formula & space group & system & functional & remark & volume [Å³ per atom] & observed \\
\hline
InGa₅As₆ & P3m1, No. 156 & - & MACE-MPA-0+D3(BJ) (machine-learned potential) & - & 23.9 & - \\
Na4H4TeSSe2 & Cm & - & HSE12s & - & 20.5 & - \\
TiNbSi₄C₆ & Pmm2, No. 25 & - & r²SCAN & - & 11.4 & - \\
Sc2In2AlN5 & R3m & at 4 GPa & GGA-PBEsol & - & 11.0 & - \\
CsRb₃Pb₄I₁₂ & Pm, No. 6 & - & GGA-PBEsol & - & 42.4 & - \\
VIr₇ & Fm-3m, No. 225 & - & GGA-PBEsol & - & 13.9 & - \\
In₃GaAlN₅ & R3m, No. 160 & - & DFT-LDA & - & 13.3 & - \\
WO₃ & P-42₁m, No. 113 & -0.75% biaxial strain parallel to (100) & PET-OMat-S (machine-learned potential) & doubtful & 14.1 & unstrained WO3 (P21/c): volume = 13.24 Å³/atom (diffraction) \\